[r²SCAN] tetragonal SnSi₄C₅ (space group I4̄m2): CBM effective mass = 0.29 mₑ
[GGA-PBEsol] cubic CaTiO₃ (space group Pm3̄m), using the SrTiO₃ cell parameters: lowest ω_opt(Γ) (< 0 if imaginary) = -163.0 cm⁻¹, mean electronic dielectric constant ε_∞ = 6.413, isotropically averaged refractive index n(λ → ∞) = 2.532, n_e − n_o = 0.000; vs experiment: unstrained CaTiO3 (Pnma): electronic permittivity 6 (300 K); unstrained CaTiO3 (perovskite, Pnma): refractive index 2.34 (at 589 nm); unstrained CaTiO3 (perovskite, orthorhombic, Pnma): size of the birefringence 0.002 (single crystal, at 589 nm)
[PET-MAD-S 1.6 (machine-learned potential)] monoclinic YScInN₃ (space group C2/m): Voigt–Reuss–Hill shear modulus = 112.3 GPa, E_VRH = 277.2 GPa, VRH Poisson's ratio = 0.234, longitudinal sound speed in the polycrystalline material = 7.200 km/s, speed of sound (shear waves, polycrystal) = 4.241 km/s, Debye temperature from elastic wave velocities = 596.8 K
[GGA-PBE] PdNi3Ge2Si2 (space group Pm), +2% biaxial strain in the (001) plane, other dimensions held: electronic DOS in a window of about ±0.2 eV centered on the Fermi energy = 0.346 states/eV per atom, E_strain = 9.546 meV per atom, average in-plane stress (tensile positive) = 5.679 GPa
[r²SCAN] hexagonal Ti₁₂In₂TlSn (space group P6̄m2): cell volume per atom = 18.0 A^3/atom
[GGA-PBEsol] tetragonal In₂PAs (space group P4̄m2): cell volume per atom = 26.8 A^3/atom
[r²SCAN] orthorhombic Al₄PAs₃ (space group Pmm2): cell volume per atom = 22.2 A^3/atom
[SevenNet-0+D3(BJ) (machine-learned potential)] tetragonal Cs₂HgF₄ (space group I4/mmm): formation energy = -2.23 eV atom⁻¹
[rVV10] trigonal SnGeO₄ (space group P3̄m1): formation energy = -1.48 eV atom⁻¹
[PET-MAD-S 1.6 (machine-learned potential)] rhombohedral Ge₄TeSe₃ (space group R3m), +3.6% strain applied along the [0001] axis (remark: doubtful: it relaxed to a cell whose proportions differ from the given one's by over 8%): E_strain = 0.947 meV per atom, stress along the uniaxial loading direction (positive for tension) = 0.275 GPa
[GGA-PBE] orthorhombic CdAgPO₄ (space group Cmcm): computed bandgap = 0.98 eV
[MACE-MPA-0 (machine-learned potential)] monoclinic HfZrNiP (space group Pm): Voigt–Reuss–Hill shear modulus = 77.12 GPa, E_VRH = 197.7 GPa
[GFN1-xTB (tight binding)] hexagonal WMoSe₄ (space group P6̄m2): cell volume per atom = 19.4 A^3/atom
[GGA-PBEsol] Hf₃S₅Se, atomically thin sheet: CBM effective mass = 0.38 mₑ
[HSEsol] trigonal In₂Ge₂O₅ (space group P3̄m1): computed lowest direct bandgap = 1.147 eV
[r²SCAN] rhombohedral HfWCSi (space group R3m), (0001) in-plane biaxial strain of -1.6%: cell volume per atom = 14.0 A^3/atom
[GGA-PBE] Ga4As3P (space group P-43m) (remark: without LO-TO splitting): maximum zone-center phonon frequency (no LO-TO splitting) = 322 cm⁻¹
[HSE] beta-BiI, (001) in-plane biaxial strain of +4.5%: computed bandgap = 0.74 eV; vs experiment: unstrained BiI (C2/m): band gap 0.09 eV (ARPES)
[GGA-PBEsol] CaMg2Bi2 (space group P-3m1): direction-averaged hole mass m_h (harmonic mean) = 0.103 mₑ; vs experiment: hole mass 0.46 m_e (single crystal, density-of-states mass from room-temperature Seebeck and Hall data)
[MACE-MPA-0 (machine-learned potential)] orthorhombic In₂GaSb₂P (space group Imm2): bulk modulus = 49 GPa
[GGA-PBEsol] quaternary Heusler CrFeCoGa (space group F4̄3m): computed bandgap = 0.00 eV
[GGA-PBEsol] tetragonal Al₂PAs (space group P4̄m2): cell volume per atom = 21.7 A^3/atom
[DFT-LDA] hexagonal Ti₆InPb (space group P6̄m2), (112̄0) in-plane biaxial strain of -1%: strain component in the direction normal to (112̄0) = 1.241 %
[WC] monoclinic ZrTa₇C₈ (space group P2/m): electronic DOS in a window of about ±0.4 eV centered on the Fermi energy = 0.317 states/eV per atom